Crystal & Symmetry & System & Functional & Remark & Result & experiment \\
\hline
rutile germanium dioxide & - & +1.6% isotropic strain within the (001) plane & MACE-MPA-0 (machine-learned potential) & without LO-TO splitting & ω$_{max}$(Γ) 752 cm^-1 & unstrained GeO2 (rutile, P42/mnm): highest zone-centre phonon 870 cm⁻¹ (B2g Raman) \\
ZrHg3 & Pm-3m & on the lattice of ZrIr3 & DFT-PBE & - & calculated E$_{gap}$ 0.00 eV & - \\
Sn$_7$ZnO$_8$ & Cm, no. 8 & - & rev-vdW-DF2 & - & mass density 6.223 g/cc; mean nearest-neighbour distance 2.138 Å; lattice parameter a 5.223 Å; b-axis lattice constant 4.487 Å; lattice parameter c 23.44 Å; lattice parameter β (conventional cell) 95.60 degrees & - \\
CsCl-type TiRu & - & under 6 GPa & DFT (LDA) & - & volume per atom 13.5 A^3/atom & TiRu (Pm-3m) at ambient pressure: volume 14.42 Å³/atom (diffraction) \\
SnO (tin monoxide) & Pmn2$_1$, no. 31 & - & rVV10 & - & calculated E$_{gap}$ 1.44 eV & SnO (P4/nmm): band gap 0.7 eV (indirect, optical absorption) \\
FeCoTe2 & - & sheet, +1.5% biaxial strain in its plane & DFT (r2SCAN) & doubtful & electronic density of states near the Fermi level (within about 0.2 eV) 0.483 states/eV per atom; elastic strain energy 2.286 meV per atom; mean in-plane 2D stress (positive = tensile) 0.995 N/m & - \\
TlGaSeTe & P4mm, no. 99 & under 2 GPa & DFT (LDA) & - & electronic density of states near the Fermi level (within about 0.2 eV) 0.449 states/eV per atom; Fermi velocity averaged over the Fermi surface 6.729 10⁵ m/s & - \\
MnHfO$_3$ & R3c, no. 161 & - & MACE-MPA-0 (machine-learned potential) & - & volume per atom 12.7 A^3/atom & - \\
Ba3C & P63/mcm & +1% biaxial strain in the (0001) plane & DFT (r2SCAN) & - & electronic density of states near the Fermi level (within about 0.2 eV) 0.823 states/eV per atom & - \\
GaP (gallium phosphide) & F$\bar{4}$3m, no. 216 & lattice parameters set to InP values & GFN1-xTB (tight binding) & - & bulk modulus B 30 GPa & unstrained GaP (zincblende, F-43m): bulk modulus 88 GPa \\
Lu2ScAlO6 & I4/m & at 16 GPa & DFT (r2SCAN) & - & calculated E$_{gap}$ 4.06 eV & - \\
β-silicon nitride & - & +1.2% isotropic strain within the (0001) plane & DFT-PBEsol & - & relative change in the (0001) interplanar spacing -0.473 % & - \\